DFT results

Bi₂NiPtO₆ (#146) by r2SCAN+U (remark: without LO-TO splitting) -> highest-frequency Γ mode without LO–TO splitting 631 cm^-1
MgCoF6 (P-31c) by r2SCAN+U (remark: without LO-TO splitting) -> highest-frequency Γ mode without LO–TO splitting 701 cm^-1
NaAl(AsO4)F (C2/c), at 600 K by DFT (r2SCAN) -> κ_L 3.2 W m-1 K-1, lattice thermal conductivity κ_l in the absence of isotopic disorder 3.2 W m-1 K-1, lattice thermal conductivity at a grain size of 100 nm 2.9 W m-1 K-1, phononic thermal diffusivity 0.95 mm²/s, C_V 3.39 MJ/(m³ K), heat-capacity-weighted anharmonic phonon linewidth as a percentage of frequency 4.8
Cs₂Mo₃O₉(TeO₃) (#173) by hybrid DFT (HSE06) -> high-frequency dielectric constant ε_∞ 3.89, optical index n 1.97, double refraction 0.110, reflectance R (hν < E_g) 0.107, electronic polarizability volume 34.4 Å³ per formula unit [experimental value: size of the birefringence = 0.184 (for light of 546.1 nm)]
CaZnGe (#194), electrons by HSE06 + SOC -> peak relaxation-time-normalized power factor at 300 K 32 ×10¹⁰ W/(m K² s), peak relaxation-time-normalized power factor at 600 K 89 ×10¹⁰ W/(m K² s), peak relaxation-time-normalized power factor at 900 K 120 ×10¹⁰ W/(m K² s)
LiCaNiF6 (P-31c) by r2SCAN+U and PBEsol+U -> static dielectric constant 7.3
Ag₂GeF₆ (#14), electrons by r2SCAN + SOC -> thermopower at 300 K for a doping level of 1e+18 cm⁻³ -412 uV/K, thermopower at 300 K for a doping level of 1e+19 cm⁻³ -220 uV/K, thermopower at 300 K for a doping level of 1e+20 cm⁻³ -72 uV/K
MnPtSbO6 (C2/c), at 600 K by r2SCAN+U -> frequency below which phonons contribute 50% of κ_L in 100 nm grains 95 cm^-1, frequency below which phonons contribute 90% of κ_L in 100 nm grains 246 cm^-1